{"compound": "TiTa", "space_group": "Cmmm", "method": "DFT-PBE", "lowest optical phonon at the zone centre (negative if imaginary) [cm⁻¹]": -38.63}
{"compound": "Zn₂HgSeTe₂", "space_group": "P3m1", "method": "DFT-PBEsol", "volume [Å³/atom]": 28}
{"compound": "Zn₃In₂Si₃N₈", "space_group": "Pm", "system": "uniaxial ε_[100] = -1.5%, ε⊥ = 0", "method": "DFT-PBEsol", "mean distance to the nearest neighbour [Å]": 1.837, "shortest distance from N to its first shell of neighbours [Å]": 1.692, "longest distance from N to its first shell of neighbours [Å]": 2.059}
{"compound": "ordered Ta₀.₅Nb₀.₅C", "space_group": "P4/mmm", "method": "SevenNet-0 (machine-learned potential)", "volume [Å³/atom]": 11}
{"compound": "MgCd₂Se₃", "space_group": "P3m1", "system": "P3m1 ordering, 33% unlike pairs", "method": "rSCAN", "remark": "doubtful: it includes the strain energy of another functional's geometry", "formation energy [eV/atom]": -1.0}
{"compound": "ordered In₀.₅Ga₀.₅N", "space_group": "Pmc2₁", "expt.": "In0.5Ga0.5N (alloy, wurtzite, P63mc): band gap = 1.75 eV (film, 295 K, optical absorption)", "method": "DFT-PBE", "theoretical band gap [eV]": 0.4}
{"compound": "FeCo₂Ni₄Zn", "space_group": "Pmm2", "method": "DFT-PBEsol", "volume [Å³/atom]": 11}
{"compound": "HgGaSSe", "space_group": "R3m", "method": "r2SCAN+D3(BJ)", "density [g/cm³]": 6.649, "mean distance to the nearest neighbour [Å]": 2.490, "lattice constant a [Å]": 3.733, "lattice constant c [Å]": 47.33, "mean distance from the Hg site to its 4 nearest neighbours [Å]": 2.600}
{"compound": "Mn₃Fe₂Ni", "space_group": "Pmm2", "method": "MACE-MPA-0 (machine-learned potential)", "lowest optical phonon at the zone centre (negative if imaginary) [cm⁻¹]": 82.80}
{"compound": "InAl2P2As", "space_group": "Imm2", "method": "DFT-PBE", "remark": "doubtful: it includes the strain energy of another functional's geometry", "formation energy [eV/atom]": -0.5}
{"compound": "Y₃Sc₂Al₃N₈", "space_group": "Cm", "method": "DFT-PBE", "remark": "doubtful: it includes the strain energy of another functional's geometry", "formation energy [eV/atom]": -1.4}
{"compound": "ordered Hf₀.₅Zr₀.₅O₂", "space_group": "P4̄m2", "system": "+2% (001) biaxial strain", "method": "DFT-PBEsol", "theoretical band gap [eV]": 3.8}